DFT results

When spinel cadmium selenochromite is calculated with HSE06 hybrid DFT, the magnetic moment is 0.86 μB per atom. Measurements on it find a saturation moment per atom of 0.8443 μB (single crystal, 4.5 K, dc saturation magnetization at 60 kOe).
We ran DFT (PBE) on rhombohedral HfN₅Nb₂Zr₂ [#160] (at p = 8 GPa) and found that its volume is 11.2 Å³ per atom.